With r2SCAN, we obtain for cubic ordered CdTe₀.₇₅Se₀.₂₅ (P4̄3m) (-0.8% (001) biaxial strain) an average electron effective mass of 0.09 m₀. With AM05, we obtain for FeIr2 (P-3m1) (spins up-up-down) a magnetization M of 0.18 μB/atom. With r2SCAN+rVV10, we obtain for rhombohedral ordered PbS₀.₅Te₀.₅ (R3̄m) (remark: doubtful: it includes the strain energy of another functional's geometry) a relative energy E_rel (reference: P4/mmm structure) of -70.27 meV/atom. With PBEsol, we obtain for Gd2Rh3Al (R-3m) (at 2.5 GPa) a length of lattice vector a of 5.546 Å, a c of 11.62 Å, a density of 10.46 g/cc, a mean NN distance of 2.629 Å, a minimum first-shell coordination distance d_min of Rh of 2.513 Å and a maximum distance from Rh to its first-shell neighbors of 3.154 Å. Calculations on orthorhombic LaLu₂TaO₇ (Cmcm) (+0.75% (001) biaxial strain) with r2SCAN yield a calculated electronic band gap of 3.96 eV. With MGGAC, we obtain for monoclinic Pt₂Ni₃Al₅ (C2/m) a calculated electronic band gap of 0.00 eV. With rVV10, we obtain for triclinic C₆H₁₄N₄O₄Te₂ (P1̄) (remark: without LO-TO splitting) an ω_max(Γ) of 3417 1/cm. Calculations on orthorhombic K₂PdF₃I (Amm2) with HSE06 yield a calculated electronic band gap of 1.72 eV. With PET-OMat-S (machine-learned potential), we obtain for cubic CaCuTiH₆ (F4̄3m) a bulk elastic modulus of 59 GPa. With TASK, we obtain for trigonal In₄Al₂NAs₅ (P3m1) (remark: doubtful: so small a gap may close between the k-points) a median ħω of optical transitions of 4.735 eV. With TM, we obtain for hexagonal Bi₃O (P6₃/mcm) a formation energy per atom of -0.36 eV atom⁻¹. Calculations on monoclinic Co₃CuAl₄ (P2/m) with LDA yield a D(E) averaged from about 0.2 eV below to about 0.2 eV above E_F of 0.537 states/eV per atom. With r2SCAN, we obtain for MgV2O4 (I41/amd) (at 2.5 GPa) a length of lattice vector a of 5.833 Å, a c of 8.544 Å, a density of 4.345 g/cc, a mean NN distance of 1.956 Å, a minimum first-shell coordination distance d_min of O of 1.939 Å and a maximum distance from O to its first-shell neighbors of 2.043 Å. As measured, MgV2O4 (magnesiocoulsonite, Fd-3m) at ambient pressure has a density of 4.31 g/cm³. With TASK, we obtain for Mg4MnCd3S4Te4 (Cm) (+4.5% uniaxial strain along [010], other dimensions held) a maximum local spin moment of 4.573 μ_B. With r2SCAN, we obtain for tetragonal LaRuGe (P4/nmm) a formation energy per atom of -0.75 eV atom⁻¹. Calculations on a 2D sheet of TiSSe (in-plane uniaxial ε = +2%, ⊥ shortest lattice translation) with PBEsol yield a frequency of the lowest Γ-point optical mode (negative values denote imaginary frequencies) of 139.1 1/cm. Calculations on tetragonal Ag₂AlBSe₄ (I4̄) with vdW-DF2 yield a hole effective mass (harmonic mean over directions) of 0.911 m₀. With mBJ, we obtain for SrMgO4 (C2) a hole effective mass (harmonic mean over directions) of 2.432 m₀ and a median ħω of optical transitions of 12.06 eV. Calculations on ZrO2 (P42/nmc) with WC yield a calculated min. direct gap of 4.004 eV. Experimentally, ZrO2 (tetragonal, P42/nmc) has a smallest direct gap of 5.87 eV (film, nanostructure, 5 nm layers in Al2O3 nanolaminate, Al2O3 absorption subtracted, optical transmission and reflection). Calculations on tetragonal Ti₄Ag₃AuHg₈ (I4/mmm) with r2SCAN yield a D(E) averaged from about 0.4 eV below to about 0.4 eV above E_F of 0.626 states/eV per atom, a spin polarization near the Fermi level of 22.39 % and a maximum local spin moment of 1.385 μ_B. Calculations on cubic NaAg₂AlF₆ (Fm3̄m) (at 4.5 GPa) with HSE06 yield a calculated electronic band gap of 4.36 eV. Calculations on Co2WSi2 (I4/mmm) with PET-OMat-S (machine-learned potential) yield a volume of 12.4 A^3/atom. Calculations on orthorhombic Y₅ScRh₃Pd₃ (Imm2) with LDA (remark: doubtful: it includes the strain energy of another functional's geometry) yield a formation energy per atom of -0.83 eV atom⁻¹. Calculations on orthorhombic WAlO₄ (Cmmm) with MACE-MPA-0 (machine-learned potential) (remark: doubtful: it relaxed to a cell whose proportions differ from the given one's by over 8%) yield a volume of 10.6 A^3/atom. As measured, WAlO4 (C2/m) has a volume of 9.78 Å³/atom (diffraction). With rev-vdW-DF2, we obtain for monoclinic SO₃ (P2₁/c) (+2% (001) biaxial strain) a strong-absorption onset (α = 10 μm⁻¹) of 5.928 eV, an optical reflectance for 589 nm light of 7.750 %, a n at 589 nm of 1.772, an extinction coefficient k at 589 nm of 0.000, a n at 193 nm of 2.456 and an extinction coefficient k at 193 nm of 0.347. With GFN1-xTB (tight binding), we obtain for Si2CN4 (Aea2) (+1% uniaxial strain along [010]) a volume of 14.3 A^3/atom. Calculations on K3BiAs6Se12 (P-3) (+1% uniaxial strain along [1-100]) with r2SCAN yield an average strain perpendicular to the loading direction of -0.194 %. Calculations on hexagonal Zr₃Ir₂RhGa₃ (P6̄2m) with r2SCAN+SOC yield a volume of 17.1 A^3/atom. With PBEsol+DMFT, we obtain for tetragonal Ti₂Ag₅ (I4/mmm) a max. long-lived d moment (PM state) of 0.088 μ_B, a maximum equal-time d-shell moment of 1.669 μ_B and a quasiparticle mass enhancement factor m*/m_b of 1.098. With HSE06, we obtain for hexagonal EuHgPb (P6₃mc) a D(E) averaged from about 0.2 eV below to about 0.2 eV above E_F of 0.107 states/eV per atom, a spin polarization near the Fermi level of 47.76 % and a maximum local spin moment of 7.000 μ_B. Calculations on rhombohedral Sr₃BiO₆ (R3̄) with MACE-MPA-0 (machine-learned potential) yield a volume of 17.3 A^3/atom. With r2SCAN, we obtain for orthorhombic LaFeO₃ (Imma) a length of lattice vector a of 5.538 Å, a b lattice parameter of 7.870 Å, a c of 5.607 Å, a density of 6.598 g/cc, a mean NN distance of 2.082 Å and a minimum first-shell coordination distance d_min of La of 2.370 Å. As measured, LaFeO3 (perovskite, Pnma) has a density of 6.631 g/cm³ (from unit-cell volume).